BaScO3 in Pm-3m
functional: HSE03+SOC
calculated band gap: 0.00 eV

LiCuAl2Te4 in I-4
functional: HSE06
calculated band gap: 2.57 eV

Ta2Sn in P63/mmc, at the lattice parameters of Ta2Al
functional: HSEsol+SOC
calculated band gap: 0.00 eV

Ba2MgB2S6 in C2/m
functional: HSE06
calculated band gap: 2.73 eV

β-Ga2Se3, +1.6% (001) biaxial strain
functional: r2SCAN+rVV10
calculated band gap: 1.57 eV
expt.: unstrained Ga2Se3 (β, Cc): band gap 1.96 eV (300 K, indirect, electroabsorption)

CdZn3Se4 in Pm, at the lattice parameters of MgZn3Se4
functional: DSH
calculated band gap: 2.69 eV
expt.: CdZn3Se4 (alloy, F-43m): band gap 2.46 eV (film, 15 K, photoluminescence)

Pd2RhIn3 in P-3m1
functional: HSE06
calculated band gap: 0.00 eV

Rh2O3(II)-type Ga2O3, +1% (010) biaxial strain
functional: DSH
calculated band gap: 5.33 eV
expt.: unstrained Ga2O3 (monoclinic, C2/m): band gap 4.9 eV

SrGa3Al in I4mm
functional: HSE06
calculated band gap: 0.00 eV

BeZn3Te4 in P-4m2
functional: HSE06
calculated band gap: 2.64 eV

CePdAs in P63/mmc
functional: HISS
calculated band gap: 0.00 eV

CsAgSnCl6 in P312, under +4.5% shear between [11-20] and [1-100]
functional: r²SCAN
calculated band gap: 2.28 eV